compound	space group	system	measured	functional	calculated smallest direct gap [eV]
tetragonal Hf2 O9 Pb3 Ti1	#123	-	-	r2SCANh	2.786
AlGaN2	Pmma	-	-	LDA	1.983
tetragonal Hf1 O4 Zr1	#115	-	-	GW (G₀W₀@PBE)	5.917
orthorhombic Ba1 Hf2 O6 Sn1	#25	-	-	LDA	3.203
trigonal Ga2 In1 N3	#164	-	-	GW (G₀W₀@PBE)	1.735
trigonal Mo1 O8 Sn1 Te1	#156	-	-	HSE06@PBE	3.205
cubic perovskite RbZnF3	#221	+1% biaxial strain in the (111) plane	-	WC+SOC	4.541
Al2PAs	R3m	+2.25% biaxial strain in the (11-20) plane	-	HSE06@PBE	2.692
orthorhombic O5 W1 Zr1	#26	on the lattice of TiWO5	-	rev-vdW-DF2	1.283
α-SnSe	Pnma	-	smallest direct gap 1.07 eV (orthorhombic (GeS-type, Pnma), single crystal, 20 K, photoreflectance)	rVV10	0.810
orthorhombic O3 Pb1 Sn1	#38	-	O3 Pb1 Sn1 (Fd-3m): band gap 2.8 eV (powder, UV-vis diffuse reflectance)	HSE	3.542
tetragonal Cd1 O2 Sn1	#99	-	-	HSE06@PBE	1.449
In2AlSb3	P3m1	-	-	r²SCAN	0.539
monoclinic Ge2 O6 Sn1	#5	-1.2% biaxial strain in the (001) plane	-	PW91	2.827
rhombohedral Al4 Ga1 In3 O12	#146	-	-	HSE	4.480
tetragonal PbTiO3	-	-1.2% biaxial strain in the (100) plane	-	revPBE	2.812
In2GaAlO6	R3	+2% uniaxial strain along [0001], other dimensions held	-	mBJ	4.052
matlockite-type BaFI	P4/nmm	-2.25% uniaxial strain along [110]	-	GGA-PBE	4.094
monoclinic Al1 Ga1 Li2 O4	#7	+3% biaxial strain in the (001) plane, other dimensions held	-	GGA-PBEsol	3.865
monoclinic In1 N8 Sc3 Y4	#10	-	-	HSE	1.401
tetragonal K1 La1 O6 Ti2	#123	+1.2% shear strain between [100] and [001]	-	PBE0	4.290
triclinic O2 Si1	#1	-	O2 Si1 (P42/mnm): optical gap 8.75 eV (single crystal, 290 K, optical absorption threshold)	PBE0@PBE	8.309
wurtzite CdTe	#186	-1% biaxial strain in the (11-20) plane	CdTe (wurtzite, P63mc): band gap 1.53 eV (nanostructure, micro-photoluminescence)	PBE0	2.172
Ge2Si	I-4m2	+2% biaxial strain in the (110) plane, other dimensions held	-	rev-vdW-DF2	0.253
trigonal Bi3 Ge1 S7 Sb1	#156	-3% biaxial strain in the (0001) plane, other dimensions held	-	HSE06@PBE	0.803
InGaAl2P4	P-42m	-3.6% uniaxial strain along [001]	-	GW (G₀W₀@PBE)	2.115
tetragonal K2 Nb1 O6 Ta1	#99	-	-	GW (G₀W₀@PBE)	3.005
tetragonal S3 W1	#130	-	-	PBE0	2.102
trigonal As1 Ga2 In1 Sb2	#156	at 6 GPa	-	TASK	1.211
rock-salt MgO	-	+1.2% biaxial strain in the (111) plane	unstrained MgO (Fm-3m): band gap 7.6 eV	r²SCAN	5.015
trigonal Cd2 S1 Se1	#156	-0.5% biaxial strain in the (0001) plane	-	optB88-vdW	0.507
monoclinic Al1 La1 O8 Ta2	#5	-1% biaxial strain in the (100) plane	-	HSE	4.998